Calculated properties

In experiments on CsI (Pm-3m), the ionisation energy is 6.4 eV (photoemission threshold). According to r²SCAN, the (0 0 1) facet of rock-salt CsI (7.6 Å thick) has an ionization potential of 5.7 eV.

At the GGA-PBEsol level, a neutral tellurium-site vacancy (next to 4 Te and 2 Zr) in a sheet of ZrTe5 (36-atom simulation cell) (remark: doubtful) shows a work function of 4.4 eV.

According to SevenNet-0+D3(BJ) (machine-learned potential), SrCa2Ga3Ge3H3 [R3, rhombohedral] has an energy of formation of -0.5 eV per atom.

According to HSE, the (11-20) surface of Al2NP [R3m] (7.0 Å film) has an ionization potential of 5.8 eV.

At the LDA level, the (11-20) facet of InAlAsSb [R3m, rhombohedral] (5.8 Å thick) (remark: doubtful: the cell's symmetry or starting geometry may have kept it from a lower structure) shows a work function of 4.4 eV.

At the GGA-PBEsol level, the (0 1 0) facet of PtNiCu2 [Cm, monoclinic] (6.6 Å thick) shows a surface energy of 2.2 J/m².

At the GGA-PBE level, the (11-20) facet of YAlO3 [R-3c, rhombohedral] (10.6 Å thick) shows a theoretical band gap of 4.0 eV.

According to GGA-PBE, an arsenic substitutional on tellurium (site 2 of 3) in Pb6SeTe5 [P-1, triclinic] (substituted fraction x = 1/10) has a substitution energy of 1.3 eV.

At the GGA-PBEsol level, NbO2 [Fddd] shows a density of states within about 0.4 eV of the Fermi level of 0.256 states/eV per atom.

At the LDA level, a tin substitutional on aluminum (next to 3 As and 1 P) in Al3PAs2 [P3m1, trigonal] (x_Sn = 8.33%) (remark: doubtful) shows a net spin moment of the cell of 0.000 μB and a largest spin moment on one atom of 0.000 μB.

At the GGA-PBE level, Ni2GeSi [Pmc21] shows a bulk modulus of 149 GPa.

According to PET-MAD-S 1.6 (machine-learned potential), Ba5Al9 [R-3m, rhombohedral] has an energy of formation of -0.3 eV per atom.

According to GGA-PBEsol, the (001) surface of WMo2 [Fmmm] (13.3 Å film) has a work function of 4.7 eV.

According to GGA-PBEsol, the (1 0 0) facet of TiMn2Sn [Ama2, orthorhombic] (4.4 Å thick) (remark: doubtful) has a net moment of 1.1 μB per atom.

At the GGA-PBEsol level, the (11-20) facet of CoAg2Sn2 [P-6m2, hexagonal] (8.8 Å thick) shows a density of states within about 0.2 eV of the Fermi level of 0.637 states/eV per atom.

According to GGA-PBEsol, the (0 0 1) facet of B1 NaH (16.8 Å thick) has a distance between the film's outermost nuclei of 14.41 Å and a shortest distance between two atoms of 2.384 Å.

At the r²SCAN level, the (1 0 0) facet of GeSc2S4 [I-4m2, tetragonal] (7.8 Å thick) shows an ionization potential of 4.7 eV.

According to r²SCAN, the (0 1 0) facet of CdSb [Pbca, orthorhombic] (12.4 Å thick) has a surface energy of 0.4 J/m².

According to GGA-PBEsol, a tellurium substitutional on antimony (site 2 of 3) in Ga5As2Sb3 [Cm, monoclinic] (substituted fraction x = 1/9) has a theoretical gap between filled and empty levels of 0.000 eV.

At the LDA level, the (0 1 0) facet of TaMo [Cmmm, orthorhombic] (14.0 Å thick) shows a density of states within about 0.2 eV of the Fermi level of 0.790 states/eV per atom.

According to GGA-PBEsol, a silver substitutional on cadmium in D019 MgCd3 (substituted fraction x = 1/18) (remark: doubtful) has a substitution energy of -0.2 eV.

At the PET-OMAD-S (machine-learned potential) level, Mg2GeSiN4 [Pc] shows a volume of 11 Å³ per atom.

In experiments on PaPt3 (P63/mmc), a = 5.704, c = 4.957 Å (powder, Debye-Scherrer X-ray diffraction). At the r²SCAN level, PaPt3 [P6_3/mmc, hexagonal] shows a lattice constant a of 5.717 Å and a lattice constant c of 5.083 Å.

According to GGA-PBEsol, Mg2SnGeO6 [R3, rhombohedral] has an energy of formation of -2.2 eV per atom.